DFT results

PBE+D3(BJ) run on ZrVSe2Te2 [Pm], +2.25% shear strain between [010] and [001] finished: electronic DOS in a window of about ±0.2 eV centered on the Fermi energy = 0.521 states/eV per atom, spin polarization around the Fermi energy = 56.14 %, maximum local spin moment = 1.338 Bohr magnetons, elastic strain energy = 1.178 meV atom⁻¹, τ = 0.696 GPa
GFN1-xTB (tight binding) run on ordered In0.4Ga0.4Al0.2As [No. 22], Imm2-type order, 0% pairs of dissimilar atoms finished: atomic volume = 24.4 Å³/atom
rev-vdW-DF2 run on BiVC2 [No. 156] finished: electronic DOS in a window of about ±0.4 eV centered on the Fermi energy = 0.426 states/eV per atom
PET-MAD-S 1.6+D3(BJ) (machine-learned potential) run on ordered W0.25Mo0.75S0.5Se1.5 [No. 8], (100) plane strained biaxially by -3% finished: elastic strain energy = 26.40 meV atom⁻¹, average of the two in-plane principal stresses (tension taken as positive) = -7.073 GPa
PBE run on YbZnS2 [No. 166], under 4 GPa finished: relative change in volume ΔV/V0 = -4.790 %
r2SCAN+D4 run on Ga2AlSb3 [No. 12], (001) plane strained biaxially by -1% finished: electronic DOS in a window of about ±0.2 eV centered on the Fermi energy = 0.336 states/eV per atom
r²SCAN run on SnHgSeTe [No. 25], -2% strain applied along the [001] axis finished: longest Sn bond length in the first coordination shell = 3.306 angstrom, avg. transverse strain εT = 0.434 %
r2SCAN+D3(BJ) run on wurtzite HgS [No. 186], initial structure: wurtzite finished: atomic volume = 25.8 Å³/atom; vs observed: HgS (F-43m): volume 25.05 Å³/atom (diffraction)
PET-OMAD-S (machine-learned potential) run on α-V2O5 finished: polycrystalline shear modulus in the Voigt-Reuss-Hill approximation = 26.32 GPa, Hill Young's modulus EH = 66.93 GPa, VRH Poisson's ratio = 0.271, longitudinal wave speed cL in a polycrystal = 4.998 km/s, isotropic aggregate VS = 2.799 km/s, elastic Debye temperature θD = 396.1 K
PBE run on Sr3Ti2SnO9 [No. 123], (001) plane strained biaxially by +4.5% finished: computed minimum direct band gap = 2.070 eV
PBEsol run on BiSbTe3 [No. 160] finished: atomic volume = 31.4 Å³/atom
HSE06 run on Mn2SbPSe6, atomically thin sheet finished: computed band-gap energy = 0.00 eV
PBEsol run on Ga4As2N3Sb3 [Cm] finished: E_f = 0.06 eV atom⁻¹
rSCAN run on Cr2AlVSe6 [No. 146] (remark: doubtful: it includes the strain energy of another functional's geometry) finished: E_f = -0.88 eV atom⁻¹
MACE-MPA-0 (machine-learned potential) run on cubic perovskite YAlO3 [No. 221] finished: bulk modulus B0 = 191 GPa; vs observed: YAlO3 (Pnma): bulk modulus 204 GPa (room-temperature measured value quoted from Poirier)
PBEsol run on MnFe2 [C2/m] finished: a-axis length = 7.718 angstrom, unit cell dimension b = 3.441 angstrom, unit-cell parameter c = 2.450 angstrom, D_calc = 8.911 g/cm³, mean nearest-neighbour distance = 2.416 angstrom, β (conventional cell) = 107.3 deg
r²SCAN run on RbMn7O12 [Im-3] finished: maximum local spin moment = 3.850 Bohr magnetons
PBE run on GaBP2 [No. 24] finished: D_calc = 3.759 g/cm³, mean nearest-neighbour distance = 2.102 angstrom, a-axis length = 5.013 angstrom, unit cell dimension b = 5.122 angstrom, unit-cell parameter c = 19.61 angstrom
LAK run on ordered Sc0.5Ga0.5N [No. 166], (0001) plane strained biaxially by +0.5% finished: computed minimum direct band gap = 3.601 eV
PBEsol run on calcite-type FeBO3 (remark: not the ground state) finished: magnetization M = 0.95 μB per atom
r²SCAN run on C11b CuZr2 finished: a-axis length = 3.217 angstrom, unit-cell parameter c = 11.20 angstrom, D_calc = 7.048 g/cm³, mean nearest-neighbour distance = 2.853 angstrom; vs observed: a = 3.227, c = 11.206 Å (C11b)
GW (G0W0@PBEsol) run on Ga2AlPAs2 [No. 119] finished: computed minimum direct band gap = 2.060 eV
r²SCAN run on ordered Sr0.5Ca0.5HfO3 [No. 225] finished: computed band-gap energy = 4.31 eV
r²SCAN run on BaYFe3O7 [Cmm2] finished: maximum local spin moment = 3.940 Bohr magnetons
PET-MAD-S 1.6 (machine-learned potential) run on HfSnO4 [No. 65], +3% strain along [100], no Poisson relaxation finished: elastic strain energy = 13.27 meV atom⁻¹, uniaxial tensile stress (negative in compression) = 11.04 GPa
PBE run on CaFe6Bi2 [No. 156] finished: a-axis length = 5.219 angstrom, unit-cell parameter c = 12.80 angstrom
LDA run on Zn3P2 [No. 224], under 8 GPa finished: electronic DOS in a window of about ±0.2 eV centered on the Fermi energy = 0.132 states/eV per atom
PBEsol run on HfAgGa2 [No. 123], (001) plane strained biaxially by -1.5% finished: electronic DOS in a window of about ±0.2 eV centered on the Fermi energy = 0.324 states/eV per atom, mean carrier speed at the Fermi energy = 7.112 10⁵ m/s
RPBE run on PtCdPb [No. 215] finished: atomic volume = 25.4 Å³/atom
PBE run on B2 NiMn [No. 221] finished: atomic volume = 12.4 Å³/atom; vs observed: volume 13.23 Å³/atom (diffraction)
PBE run on Rb2PbSeSO6 [No. 166] finished: electron band mass = 0.48 m_e
PET-OMAD-S (machine-learned potential) run on WTiRh3Al7 [No. 149] (remark: without LO-TO splitting) finished: highest-frequency Γ mode without LO–TO splitting = 375 cm^-1